{"formula": "CaSn(BO2)(BO3)", "sg": "P1", "case": "no spin", "xc": "r²SCAN", "ΔE_f [eV per atom]": -2.40}
{"formula": "ZnTe co-doped with 10^17.5 cm⁻³ P and 10^17.5 cm⁻³ S and grown at 500 °C with an anion share of 1", "xc": "Our DFT code (r2SCAN)", "remark": "an upper limit", "compensating charge density (log10 of the value in cm⁻³)": 12}
{"formula": "Pt supported on Rh-covered Pd(111) under an external strain of +1.5%", "xc": "RPBE with the computational hydrogen electrode", "overpotential for ORR [V]": 0.584}
{"formula": "La2RbH2S2 (01-13) surface", "sg": "P-3m1, #164", "xc": "r²SCAN", "work function Φ [eV]": 2.47}
{"formula": "ScRuSi", "sg": "Pnma", "xc": "r²SCAN", "mass per unit volume [g/cm^3]": 6.04, "decomposition energy (negative if stable) [meV atom⁻¹]": 32, "cohesive energy [eV per atom]": 5.93, "D(E_F) [per eV per atom]": 0.81}
{"formula": "AgBaSb (10-11) surface", "sg": "P63/mmc, #194", "xc": "r2SCAN+rVV10", "surface energy [J/m2]": 0.81}
{"formula": "W3Cs2P3", "sg": "P-6m2, #187", "xc": "PBE", "net magnetization [μB/atom]": 0.00}
{"formula": "Sc2Ba3O5Se", "sg": "P4/mmm, #123", "xc": "an optimally tuned hybrid (PBE-based, with a spin-orbit correction)", "calculated direct–fundamental bandgap difference (optimally tuned hybrid functional) [eV]": 0.12}
{"formula": "HgZnO2", "sg": "R-3m", "xc": "r2SCAN+rVV10", "average volume per atom [Å3/atom]": 13.2}
{"formula": "Rh on Ir(111)", "xc": "VASP (RPBE)", "ε_d [eV]": -1.82, "lowest second-layer exchange energy [eV]": -0.02, "overpotential for ORR [V]": 1.25, "overpotential for H₂ evolution [V]": 0.16}
{"formula": "NaGe3P3", "sg": "Pmc21, #26", "xc": "r²SCAN", "average volume per atom [Å3/atom]": 22.8, "lab value": "volume 22.51 Å³/atom (93 K, diffraction)"}
{"formula": "TiN: the TiN(001) surface with 1 Al and 2 H added, structure c121c7", "xc": "Our DFT code (PBEsol)", "net change in energy since the start [eV]": -7.21}
{"formula": "NbPt2", "sg": "Immm", "case": "(112) surface", "xc": "PBE", "surface energy [J/m2]": 2.21}
{"formula": "Al-doped Ge with a doping level of 10^20.22 cm⁻³ and a growth temperature of 900 °C", "xc": "Our DFT code (r2SCAN)", "remark": "in holes, at the solubility limit", "doping limit in cm⁻³ (log10)": 20.84}
{"formula": "BaK2O2", "sg": "R-3m, #166", "xc": "HSE06", "calculated direct band gap [eV]": 3.08}
{"formula": "Zn2OsH6", "sg": "P21/c, #14", "xc": "r²SCAN", "ΔE_f [eV per atom]": -0.04}
{"formula": "HfCs2F6", "sg": "P-3m1, #164", "case": "ion: Bi3+", "xc": "r2SCAN with spin-orbit coupling, ΔSCF", "ΔE_Stokes(Bi³⁺) [eV]": 0.76}
{"formula": "hBN with C on B(-1,-1) B(-1,-2) N(-1,-2) N(0,0) at (+2, +2)% strain", "xc": "r2SCAN Berry phase and orbital centroids", "change in permanent dipole moment Δμ [D]": 19.2}
{"formula": "SrCsH3", "sg": "Pm-3m, #221", "xc": "HSE06", "calculated direct band gap [eV]": 3.83}
{"formula": "Ga2Ru2LaCa (0 0 1) surface", "sg": "P4mm, #99", "xc": "RPBE", "RPBE molecular adsorption energy of N2 [eV]": -0.14}
{"formula": "AlCo3O6", "sg": "R3, #146", "xc": "HSE06", "calculated direct band gap [eV]": 3.95}
{"formula": "InAlSe2", "sg": "I4/mcm", "xc": "r²SCAN", "ΔE_f [eV per atom]": -0.80}
{"formula": "ZrPbLi2F8", "sg": "I-4, #82", "xc": "r²SCAN", "ΔE_f [eV per atom]": -3.42}
{"formula": "Be ZIF with F at position 2 and Cl at 4 and 5", "xc": "r2SCAN-D4", "maximum inscribed sphere diameter [Å]": 7.37}
{"formula": "cubic Laves phase Al2Tb", "case": "H at an interstitial site (H(i))", "xc": "r²SCAN", "remark": "4f moments left out", "H binding energy (one added atom) [eV]": -0.11, "ΔV on adding one H atom [Å³]": 2.7, "net spin moment change of the simulation cell after inserting one hydrogen atom [Bohr magnetons]": 0.00}
{"formula": "HfLi2I6", "sg": "R-3, #148", "case": "substitutional Te on the I site (Te(I))", "xc": "the study of a defect (r2SCAN+rVV10, against HSE06's band edges)", "defect formation energy at mid-gap under the most favorable growth conditions [eV]": 1.38, "luminescence peak position [eV]": 1.08, "classical carrier capture barrier ΔE_b [eV]": 0.43}
{"formula": "Pt5TaSi (0 0 1) surface", "sg": "P4/mmm, #123", "xc": "RPBE", "RPBE adsorption energy of H [eV]": -0.46}
{"formula": "Ir2NiYB2", "sg": "Cmmm, #65", "xc": "r²SCAN", "mass per unit volume [g/cm^3]": 12.19, "decomposition energy (negative if stable) [meV atom⁻¹]": 27, "cohesive energy [eV per atom]": 6.60, "D(E_F) [per eV per atom]": 0.30}
{"formula": "Ir3Si", "sg": "I4/mcm, #140", "xc": "r²SCAN", "average volume per atom [Å3/atom]": 13.7}
{"formula": "Zr6Cu16Al7", "sg": "Fm-3m", "xc": "r²SCAN", "average volume per atom [Å3/atom]": 14.4}
{"formula": "BaNa4O3", "sg": "R-3m, #166", "xc": "r²SCAN", "mass per unit volume [g/cm^3]": 3.66, "decomposition energy (negative if stable) [meV atom⁻¹]": 3, "cohesive energy [eV per atom]": 3.56}
{"formula": "RhB (11-21) surface", "sg": "P-6m2, #187", "xc": "r2SCAN+rVV10", "surface energy [J/m2]": 1.87}